formula, symmetry, theory, volume [Å³ per atom], measured
Pd3PtAs8, #148, DFT-r2SCAN, 18.2, -
ordered Ge0.5Sn0.5O2, #14, DFT-PBE, 11.1, -
GaAlPN, #24, PET-OMat-S (machine-learned potential), 15.3, -
AuCuSn8, #21, PET-MAD-S 1.6 (machine-learned potential), 24.8, -
InGa3As3Bi, #38, PET-MAD-S 1.6 (machine-learned potential), 26.4, -
B3 MgS, -, WC, 22.6, MgS (Fm-3m): volume 17.61 Å³/atom (diffraction)
HfSnS2Se2, #5, DFT-PBE, 33.1, -
CoIr, #123, PET-OMat-S (machine-learned potential), 12.6, -
ordered InP0.5As0.5, #160, PET-OMAD-S (machine-learned potential), 26.8, -
ordered PdSe0.75S1.25, #146, PET-OMat-S (machine-learned potential), 18.7, -
Al6PSb5, #6, PET-OMat-S (machine-learned potential), 28.5, -
Al3Sn, I4/mmm, DFT-PBE, 19.7, -
TlMgCl3, #194, PET-OMAD-S (machine-learned potential), 24.8, -
SrZn5, #191, DFT-PBEsol, 17.7, SrZn5 (Pnma): volume 19.59 Å³/atom (diffraction)
InGa2AlPN3, Pm, DFT-PBEsol, 14.1, -
TiSnS4, Imma, MACE-MPA-0 (machine-learned potential), 22.2, -
ScBN2, #26, DFT-r2SCAN, 9.7, -
ordered Cd0.5Zn0.5S, #160, Stillinger-Weber (force field), 22.2, -
Sr2NF, #166, SevenNet-l3i5+D3(BJ) (machine-learned potential), 18.7, -
MgAl, R-3m, DFT (LDA), 18.6, -
TiO2, #180, DFT-r2SCAN, 19.7, TiO2 (P42/mnm): volume 10.41 Å³/atom (diffraction)
SnSSe, #164, MACE-MPA-0+D3(BJ) (machine-learned potential), 24.0, -
ordered Sc0.75In0.25N, #65, SCAN, 11.7, -
corundum-type In2O3, -, PBE+D3(BJ), 13.2, volume 12.61 Å³/atom (diffraction)